A 2D slab of SnPt$_2$S$_2$Te$_3$Se (ε = +2.4% along the shortest lattice translation, zero transverse strain) was studied in DFT-PBEsol (remark: doubtful), where its electron affinity equals 4.15 eV.
Bi4TeSe3 (R-3m) was studied in GFN1-xTB (tight binding), where its lowest optical phonon at the zone centre (negative if imaginary) equals 60.23 cm⁻¹.
Within DFT-r2SCAN, LaPdFeGe$_2$ (F222, No. 22) is found to have a density of states within about 0.4 eV of the Fermi level of 0.568 states/eV per atom and a largest spin moment on one atom of 2.779 μB.
InGaAsSb (Pmm2) (+3% biaxial strain in the (001) plane, other dimensions held) was studied in DFT-PBEsol, where its energy relative to the unstrained cell equals 17.05 meV/atom and its mean in-plane stress, positive in tension equals 3.066 GPa.
Within DFT-r2SCAN, BaSrZrTiO$_6$ (F$\bar{4}$3m, No. 216) (biaxially strained by +2% in the (001) plane) is found to have a computed band gap of 2.70 eV.
Within DFT-PBEsol, La$_2$CoO$_4$ (I4/mmm, No. 139) is found to have a lattice constant a of 3.766 Å, a lattice constant c of 12.68 Å, a density of 7.404 g/cm³, a mean distance to the nearest neighbour of 2.121 Å, a shortest distance from O to its first shell of neighbours of 1.883 Å and a longest distance from O to its first shell of neighbours of 2.349 Å.
NaCl-type holmium monoarsenide (biaxially strained by -1.5% in the (110) plane) was studied in PET-OMat-S (machine-learned potential) (remark: not the ground state), where its volume equals 23.8 Å³ per atom. As measured, unstrained HoAs (Fm-3m) has a volume of 24.02 Å³/atom (diffraction).
Within PBE+U, V$_2$ReO$_6$ (P4$_2$/mnm, No. 136) is found to have a largest spin moment on one atom of 1.930 μB.
wurtzite boron monophosphide (+2% (0001) biaxial strain, out-of-plane dimension fixed) was studied in DFT-PBE, where its static permittivity equals 9.2. Experiment gives unstrained BP (F-43m) a static permittivity of 11.
HfLu (P$\bar{6}$m2, No. 187) was studied in MACE-MPA-0 (machine-learned potential) (remark: without LO-TO splitting), where its top optical phonon equals 67 cm⁻¹.
Within DFT-PBEsol, La$_8$Te (P$\bar{6}$2m, No. 189) is found to have a lattice constant a of 9.578 Å, a lattice constant c of 3.829 Å, a density of 6.762 g/cm³, a mean distance to the nearest neighbour of 3.376 Å, a shortest distance from Te to its first shell of neighbours of 3.225 Å and a longest distance from Te to its first shell of neighbours of 3.829 Å.
Within DFT-PBE, Ti$_2$TaCu$_3$ (P3m1, No. 156) is found to have a computed band gap of 0.00 eV.